Calculated properties

At the MACE-MPA-0 (machine-learned potential) level, MnCo3PbGa3 (R3, #146) (remark: doubtful: it relaxed to a cell whose proportions differ from the given one's by over 8%) shows an isotropic shear modulus μ (Hill approximation) of 35.03 GPa, a polycrystalline Young's modulus (Hill) of 94.64 GPa, an elastic stiffness c11 of 142.6 GPa, an elastic stiffness c12 of 81.56 GPa, an elastic stiffness c13 of 87.21 GPa and an elastic stiffness c33 of 157.8 GPa.
At the SevenNet-0 (machine-learned potential) level, BaY2CoO5 (Immm) shows an isotropic shear modulus μ (Hill approximation) of 55.28 GPa, a polycrystalline Young's modulus (Hill) of 142.7 GPa, an isotropic Poisson ratio (VRH) of 0.291, a longitudinal wave velocity of the polycrystalline aggregate of 5.635 km/s, a vt (polycrystal) of 3.062 km/s and a θD from the mean sound velocity of 419.9 K.
According to PET-OMat-S (machine-learned potential), L12 PtNi3 (Pm-3m, #221) has an isotropic shear modulus μ (Hill approximation) of 89.00 GPa, a polycrystalline Young's modulus (Hill) of 233.5 GPa, an elastic stiffness c11 of 284.3 GPa, an elastic stiffness c12 of 168.1 GPa and an elastic stiffness c44 of 118.5 GPa.
According to PET-OMat-S (machine-learned potential), Ru2NiAg (R-3m, #166) has an isotropic shear modulus μ (Hill approximation) of 84.74 GPa, a polycrystalline Young's modulus (Hill) of 222.3 GPa, an elastic stiffness c11 of 367.7 GPa, an elastic stiffness c12 of 158.1 GPa, an elastic stiffness c13 of 106.7 GPa and an elastic stiffness c33 of 308.9 GPa.
According to PBE, KBiHf2O6 (P4/mmm, #123) has an isotropic shear modulus μ (Hill approximation) of 83.75 GPa, a polycrystalline Young's modulus (Hill) of 214.2 GPa, an elastic stiffness c11 of 298.4 GPa, an elastic stiffness c12 of 73.97 GPa and an elastic stiffness c13 of 91.68 GPa.
According to PET-OMAD-S (machine-learned potential), TiMoN2 (P4/mmm, #123) has an isotropic shear modulus μ (Hill approximation) of 116.1 GPa, a polycrystalline Young's modulus (Hill) of 308.4 GPa, an elastic stiffness c11 of 438.4 GPa, an elastic stiffness c12 of 309.6 GPa, an elastic stiffness c13 of 146.3 GPa and an elastic stiffness c33 of 611.3 GPa.
According to PET-OMat-S (machine-learned potential), CrFe3O6 (R3) has an isotropic shear modulus μ (Hill approximation) of 88.85 GPa, a polycrystalline Young's modulus (Hill) of 230.6 GPa, an elastic stiffness c11 of 320.7 GPa, an elastic stiffness c12 of 146.0 GPa, an elastic stiffness c13 of 125.1 GPa and an elastic stiffness c33 of 281.2 GPa.
At the PET-OMat-S (machine-learned potential) level, Ni3Ag2Cu (P3m1, #156) shows an isotropic shear modulus μ (Hill approximation) of 45.86 GPa, a polycrystalline Young's modulus (Hill) of 123.9 GPa, an elastic stiffness c11 of 212.3 GPa, an elastic stiffness c12 of 120.7 GPa, an elastic stiffness c13 of 89.80 GPa and an elastic stiffness c33 of 225.8 GPa.
According to PBE, Ga3PAs2 (P3m1, #156) (in the In3PAs2 lattice) (remark: doubtful) has an isotropic shear modulus μ (Hill approximation) of 27.21 GPa, a polycrystalline Young's modulus (Hill) of 53.40 GPa, an elastic stiffness c11 of 54.28 GPa, an elastic stiffness c12 of 0.68 GPa, an elastic stiffness c13 of -3.35 GPa and an elastic stiffness c33 of 57.89 GPa.
According to SevenNet-l3i5 (machine-learned potential), YScIn2N4 (P1, #1) has an isotropic shear modulus μ (Hill approximation) of 84.67 GPa, a polycrystalline Young's modulus (Hill) of 216.9 GPa, a highest zone-center phonon frequency of the computed cell of 561.9 1/cm, a ΔE relative to the C2/m configuration of 20.08 meV per atom, an isotropic Poisson ratio (VRH) of 0.281 and a longitudinal wave velocity of the polycrystalline aggregate of 6.470 km/s.
According to PET-MAD-S 1.6 (machine-learned potential), ThCu2Ge2 (P4/nmm, #129) has an isotropic shear modulus μ (Hill approximation) of 37.31 GPa, a polycrystalline Young's modulus (Hill) of 100.8 GPa, an elastic stiffness c11 of 165.3 GPa, an elastic stiffness c12 of 80.51 GPa, an elastic stiffness c13 of 87.50 GPa and an elastic stiffness c33 of 170.5 GPa.
At the PBE+D3(BJ) level, ordered GaTe0.5Se0.5 (R3m, #160) shows an isotropic shear modulus μ (Hill approximation) of 18.81 GPa, a polycrystalline Young's modulus (Hill) of 46.34 GPa, an elastic stiffness c11 of 81.02 GPa, an elastic stiffness c12 of 20.04 GPa and an elastic stiffness c13 of 11.75 GPa.
According to SevenNet-0 (machine-learned potential), EuSnNAs (P3m1, #156) has an isotropic shear modulus μ (Hill approximation) of 5.09 GPa, a polycrystalline Young's modulus (Hill) of 14.78 GPa, an elastic stiffness c11 of 48.60 GPa, an elastic stiffness c12 of 43.56 GPa, an elastic stiffness c13 of 57.50 GPa and an elastic stiffness c33 of 128.7 GPa.
In the lab, unstrained CsPbCl3 (Pm-3m) shows a C44 of 5.04 GPa (by ultrasound). In the lab, unstrained CsPbCl3 (cubic perovskite, Pm-3m) shows a shear modulus of 5.67 GPa (single crystal, 323 K, isotropic Hill average from single-crystal elastic constants, ultrasonic pulse). According to PBE, CsPbCl3 (Pm-3m) (on the lattice of CsHgCl3) has an isotropic shear modulus μ (Hill approximation) of 13.14 GPa, a polycrystalline Young's modulus (Hill) of 36.00 GPa, an elastic stiffness c11 of 103.6 GPa, an elastic stiffness c12 of 17.58 GPa and an elastic stiffness c44 of 4.19 GPa.
According to MACE-MPA-0 (machine-learned potential), Fe5Co4Ni (P4/mmm) has an isotropic shear modulus μ (Hill approximation) of 92.60 GPa, a polycrystalline Young's modulus (Hill) of 240.4 GPa, an elastic stiffness c11 of 269.9 GPa, an elastic stiffness c12 of 166.1 GPa, an elastic stiffness c13 of 163.7 GPa and an elastic stiffness c33 of 259.1 GPa.
At the SevenNet-0 (machine-learned potential) level, RuCoNi (Cm, #8) shows an isotropic shear modulus μ (Hill approximation) of 59.73 GPa, a polycrystalline Young's modulus (Hill) of 164.7 GPa, an isotropic Poisson ratio (VRH) of 0.379, a longitudinal wave velocity of the polycrystalline aggregate of 5.505 km/s, a vt (polycrystal) of 2.429 km/s and a θD from the mean sound velocity of 356.9 K.